First-principles data

When ScTiW₄ (F-43m) (keeping the ScTiFe₄ lattice) is calculated with DFT-PBEsol (remark: without LO-TO splitting), the highest optical phonon frequency at Γ is 472 cm^-1. When Ti₃MoIr₂ (Cmmm) (ε_biax = +1% in the (001) plane) is calculated with DFT-HSE06 (remark: without LO-TO splitting), the highest optical phonon frequency at Γ is 302 cm^-1. When LiCuSc₂Se₄ (I-42m) is calculated with DFT-HSE06 (remark: without LO-TO splitting), the highest optical phonon frequency at Γ is 313 cm^-1. When ordered Si₀.₁₂₅Ge₀.₈₇₅ (P-4m2) (-2% [110] uniaxial strain) is calculated with Tersoff (force field) (remark: without LO-TO splitting), the highest optical phonon frequency at Γ is 435 cm^-1. We ran DFT-HSE06 on SrTiPt (P4/nmm) (remark: without LO-TO splitting) and found that its highest optical phonon frequency at Γ is 277 cm^-1. When Sr2AuSb (Amm2) is calculated with PET-OMAD-S (machine-learned potential) (remark: without LO-TO splitting), the highest optical phonon frequency at Γ is 139 cm^-1. When HfPt₂S₆ (C2/m) is calculated with rVV10 (remark: without LO-TO splitting), the highest optical phonon frequency at Γ is 328 cm^-1. When gallium(III) chloride (GaCl₃) (P-1) (P = 1.5 GPa) is calculated with HSE06+D3 (remark: without LO-TO splitting), the highest optical phonon frequency at Γ is 453 cm^-1. When zinc-blende CdS (F-43m) (+1% uniaxial strain along [001]) is calculated with DFT-PBEsol (remark: without LO-TO splitting), the highest optical phonon frequency at Γ is 234 cm^-1. Measurements on CdS (F-43m) find a highest zone-centre phonon of 246 cm⁻¹ (film, 4.1 nm, 100 K, in situ resonant Raman). When Cu3Au-type Ni₃In is calculated with PET-OMat-S (machine-learned potential) (remark: without LO-TO splitting), the highest optical phonon frequency at Γ is 246 cm^-1. We ran PET-OMat-S (machine-learned potential) on Ni₂Zn₂Ge (P-3m1) (remark: without LO-TO splitting) and found that its highest optical phonon frequency at Γ is 260 cm^-1. We ran DFT-r2SCAN on ordered CuIn₀.₅Al₀.₅O₂ (C2/m) (remark: without LO-TO splitting) and found that its highest optical phonon frequency at Γ is 724 cm^-1. When In₄NAs₂P (R3m) is calculated with DFT-PBEsol (remark: without LO-TO splitting), the highest optical phonon frequency at Γ is 484 cm^-1. We ran DFT-PBEsol on Zr₂WTi₃ (R-3m) (remark: without LO-TO splitting) and found that its highest optical phonon frequency at Γ is 286 cm^-1. When elemental silicon (Si) (Ia-3) is calculated with modified Tersoff (force field) (remark: without LO-TO splitting), the highest optical phonon frequency at Γ is 514 cm^-1. When Si (Fd-3m) is measured, the highest zone-centre phonon is 520.9 cm⁻¹ (Raman). We ran DFT-r2SCAN on Zr2Si (I4/mcm) (-1.6% biaxial strain in the (001) plane) (remark: without LO-TO splitting) and found that its highest optical phonon frequency at Γ is 354 cm^-1. We ran DFT (LDA) on AgSnSb (F-43m) (+1.5% [001] uniaxial strain) (remark: without LO-TO splitting) and found that its highest optical phonon frequency at Γ is 117 cm^-1. We ran DFT-PBEsol on ZrNiAgAl (P-6m2) (remark: without LO-TO splitting) and found that its highest optical phonon frequency at Γ is 321 cm^-1. We ran DFT-PBEsol on platinum diantimonide (PtSb₂) (Fm-3m) (remark: without LO-TO splitting) and found that its highest optical phonon frequency at Γ is 138 cm^-1. Experiment gives PtSb2 (Pa-3) a highest zone-centre phonon of 202 cm⁻¹ (single crystal, 295 K, far-infrared reflectivity). When CaOCl (C2/m) is calculated with r²SCAN+D3(BJ) (remark: without LO-TO splitting), the highest optical phonon frequency at Γ is 893 cm^-1. When SrMgGa₂ (R3m) is calculated with SevenNet-l3i5 (machine-learned potential) (remark: without LO-TO splitting), the highest optical phonon frequency at Γ is 182 cm^-1. When SnB₂TiS₆ (R-3) (ε_biax = -0.5% in the (0001) plane) is calculated with DFT-r2SCAN (remark: without LO-TO splitting), the highest optical phonon frequency at Γ is 817 cm^-1. When TaTiC₂ (Pmmn) is calculated with DFT-r2SCAN (remark: without LO-TO splitting), the highest optical phonon frequency at Γ is 661 cm^-1. When Mg₄Cd₃O₇ (I4/mmm) is calculated with DFT-PBEsol (remark: without LO-TO splitting), the highest optical phonon frequency at Γ is 647 cm^-1. We ran DFT-r2SCAN on Ga5AlN6 (C222) (remark: without LO-TO splitting) and found that its highest optical phonon frequency at Γ is 739 cm^-1. When NaBaIrH6 (F-43m) is calculated with DFT-PBEsol (remark: without LO-TO splitting), the highest optical phonon frequency at Γ is 2014 cm^-1. When BaCu₂Al (R-3m) is calculated with vdW-DF2 (remark: without LO-TO splitting), the highest optical phonon frequency at Γ is 276 cm^-1. We ran HISS on NaO3 (P21) (remark: doubtful: it relaxed to a cell whose proportions differ from the given one's by over 8%; without LO-TO splitting) and found that its highest optical phonon frequency at Γ is 1197 cm^-1. When MnNi₇ (Fm-3m) is calculated with DFT-r2SCAN (remark: without LO-TO splitting), the highest optical phonon frequency at Γ is 320 cm^-1. When Rb2OsO2F4 (C2/m) (+2.25% shear strain between [010] and [100]) is calculated with DFT-r2SCAN (remark: without LO-TO splitting), the highest optical phonon frequency at Γ is 955 cm^-1. When Sr₃Ti₂PbO₉ (P-3m1) is calculated with DFT-PBEsol (remark: without LO-TO splitting), the highest optical phonon frequency at Γ is 799 cm^-1. When Mg2Cd2HgTe5 (R3m) is calculated with DFT-r2SCAN (remark: without LO-TO splitting), the highest optical phonon frequency at Γ is 272 cm^-1.